crystal  symmetry  case  theory  remark  result  lab value
Cd4S2SeTe  I-42m  -  r²SCAN+rVV10  -  m<sub>e</sub>* 0.11 m_e  -
ZnRh<sub>2</sub>O<sub>4</sub>  No. 227  -  r²SCAN+D3(BJ)-ATM  -  mean atomic volume 11 Å³/atom  volume = 11.12 Å³/atom (diffraction)
ZrTi2Ag  P4/mmm  -  r²SCAN+rVV10  -  (ρλ)_ab 14.54 10⁻¹⁶ Ω m²; (ρλ)_c 19.83 10⁻¹⁶ Ω m²  -
Lu3ScTe3O4  Amm2  -  SevenNet-l3i5 (machine-learned potential)  -  mean atomic volume 19 Å³/atom  -
Hf<sub>3</sub>Zr  No. 221  -  MACE-MPA-0 (machine-learned potential)  -  E<sub>f</sub> 0.1 eV/atom  -
Sn4O5  I4/m  -  HSE06  -  mean atomic volume 16 Å³/atom  -
HfTaNb  No. 107  -  HSE06  -  Debye temperature derived from elastic moduli 257.0 K  HfTaNb (alloy, Im-3m): Debye temperature = 189 K (calorimetric, relaxation calorimetry)
ZrNbAs  No. 139  (001) biaxial strain, ε = +0.8%  PBEsol  -  DOS within ~0.2 eV of E<sub>F</sub> 0.534 states/eV per atom; strain-induced change in total energy 2.066 meV/atom; average in-plane stress (σ<sub>xx</sub> + σ<sub>yy</sub>)/2 (tensile > 0) 2.419 GPa  -
WNbSi  No. 59  -  optB88-vdW  -  E<sub>f</sub> -0.3 eV/atom  -
ZrHfZn4  F-43m  -  HSE06  -  theoretical bandgap 0.0 eV  -
SrCuAs  No. 194  -  r²SCAN  -  polycrystalline shear modulus in the Voigt-Reuss-Hill approximation 46.08 GPa; Young's modulus E in the Hill approximation 111.6 GPa; elastic modulus C<sub>11</sub> 151.4 GPa; elastic modulus C<sub>12</sub> 36.23 GPa; elastic modulus C<sub>13</sub> 31.25 GPa; elastic modulus C<sub>33</sub> 94.72 GPa  -
Cs<sub>2</sub>AuI  No. 160  -  HSE06  -  lattice parameter a 5.283 Å; c-axis length 27.58 Å; ρ 4.407 g/cm^3; mean nearest-neighbor separation 3.784 Å  -
TaFeNi<sub>2</sub>  No. 139  -  AM05  -  DOS within ~0.4 eV of E<sub>F</sub> 0.808 states/eV per atom; spin polarization P close to the Fermi level -50.36 %; maximum spin magnetic moment on a single atom 1.750 μB  -
Zr<sub>2</sub>TaNb<sub>5</sub>Se<sub>12</sub>  No. 1  -  MACE-MPA-0+D3(BJ) (machine-learned potential)  -  mean atomic volume 23 Å³/atom  -
Sr<sub>2</sub>Fe<sub>3</sub>O<sub>5</sub>  No. 65  -  HSE06  -  magnetic moment 1.2 Bohr magnetons per atom  -
rhombohedral Bi  -  -  PBEsol  doubtful  DOS within ~0.4 eV of E<sub>F</sub> 0.248 states/eV per atom  -